Simulation summary

Al2Ni5Co (I4/mmm); MEAM (force field); cell volume per atom: 11.4 A^3/atom
cubic TiC, under uniaxial strain of +1.5% in the [110] direction; MS-B86bl; cell volume per atom: 10.3 A^3/atom; vs expt.: unstrained TiC (Fm-3m): volume = 10.13 Å³/atom (diffraction)
Pb3HgSTe3 (R3m); OFR2; cell volume per atom: 39.3 A^3/atom
BiZnRb (P-6m2); PET-OMat-S (machine-learned potential); cell volume per atom: 38.3 A^3/atom
Sn5Ge4Si (Imm2); r2SCAN+SOC; cell volume per atom: 28.4 A^3/atom
ZnMg5Te6 (P-31m), under uniaxial strain of -2% in the [0001] direction; r2SCAN+rVV10; cell volume per atom: 25.3 A^3/atom
AgGeSeS2 (C2/m); HSE06+D3(BJ); cell volume per atom: 22.0 A^3/atom
rock-salt SrO, -0.8% biaxial strain parallel to (001); DFT (r2SCAN); cell volume per atom: 17.0 A^3/atom; vs expt.: unstrained SrO (Fm-3m): volume = 14.99 Å³/atom (diffraction)
Ga3AgBa (I4mm); hybrid DFT (HSE06); cell volume per atom: 23.3 A^3/atom
InAl5PAs5 (Pmm2), at 4 GPa; N12; cell volume per atom: 21.6 A^3/atom
In2Na2TeSe3 (C2); hybrid DFT (HSE06); cell volume per atom: 32.5 A^3/atom
Sr2Al3Ge (P-6m2); SevenNet-0 (machine-learned potential); cell volume per atom: 27.2 A^3/atom
MgRh3B (Pm-3m); vdW-DF3-opt1; cell volume per atom: 13.5 A^3/atom
α-RbN3 (I4/mcm); PET-OMAD-S (machine-learned potential); cell volume per atom: 18.2 A^3/atom
GaAsSiSe (P3m1); SevenNet-l3i5+D3(BJ) (machine-learned potential); cell volume per atom: 23.2 A^3/atom
NaYIn2Br6 (R3); DFT-PBEsol; cell volume per atom: 33.5 A^3/atom
CaBa2O3 (Immm); DFT (r2SCAN); cell volume per atom: 18.7 A^3/atom
chalcopyrite-type BeSiP2; DFT-PBEsol; cell volume per atom: 16.5 A^3/atom
Al2BaO4 (C2); DFT-PBEsol; cell volume per atom: 14.8 A^3/atom; vs expt.: Al2BaO4 (P6322): volume = 14.88 Å³/atom (diffraction)
PtAgNaF6 (P312); DFT (r2SCAN); cell volume per atom: 15.0 A^3/atom
InAuScLi (F-43m); DFT (LDA); cell volume per atom: 17.0 A^3/atom
cubic SnCa2; DFT-PBEsol; cell volume per atom: 34.8 A^3/atom
CoLuF6 (R-3); DFT-PBEsol; cell volume per atom: 15.5 A^3/atom
rock-salt CaO (Fm-3m); rVV10; cell volume per atom: 14.1 A^3/atom; vs expt.: volume = 13.94 Å³/atom (298 K, diffraction)